DFT results

Formula  Space group  Case  measured  Theory  Remark  Result
Al2PAs  R3m  +4.5% biaxial strain in the (0001) plane  -  RPBE  -  strain energy 42.17 meV per atom; average of the two in-plane principal stresses (tension taken as positive) 6.168 GPa
hafnium cobalt nickel silicide (HfCoNiSi2)  I-4m2  (100) in-plane biaxial strain of +1.5%, no out-of-plane cell relaxation  -  PET-OMat-S (machine-learned potential)  -  strain energy 7.506 meV per atom; average of the two in-plane principal stresses (tension taken as positive) 5.770 GPa
Ti2Pt2GeSi  P-4m2  -  -  GGA-PBEsol  -  elastic Debye temperature θD 349.0 K
TiCoNiAl intermetallic  P4mm  -  -  GGA-PBEsol  -  formation energy -0.5 eV/atom
zinc-blende InN  -  -  InN (P63mc): volume = 15.39 Å³/atom (diffraction)  GGA-PBEsol  -  volume 15 Å^3/atom
rock-salt PbSe  Fm-3m  -  band gap = 0.26 eV (rocksalt, direct)  B3PW91  -  computed E_gap 1.2 eV
WMo3S4Se4  P3m1  shear strain of +1.8% between the [11-20] and [1-100] directions  -  PBE+D3(BJ)  doubtful: the gap is so narrow that the bands may be inverted  effective mass of electrons 0.63 m₀
magnesium zinc tin oxide (MgZnSn2O6)  R3  (11-20) in-plane biaxial strain of +3%, no out-of-plane cell relaxation  -  GGA-PBE  -  effective mass of electrons 0.21 m₀
potassium bismuth titanium oxide (KBiTi2O6)  Amm2  -  K0.5Bi0.5TiO3 (alloy, P4mm): optical gap = 3.01 eV (ceramic, direct, UV-visible)  HSE  -  computed direct band gap 4.358 eV
tetragonal perovskite KNbO3  -  -0.75% strain applied along the [110] axis  -  WC  -  strain energy 0.585 meV per atom; uniaxial tensile stress (negative in compression) -1.944 GPa
Co2PtNi intermetallic  R3m  -  -  GGA-PBEsol  -  formation energy 0.0 eV/atom
Co3Ag3In2Bi2  Pmm2  -  -  GGA-PBEsol  -  formation energy 0.3 eV/atom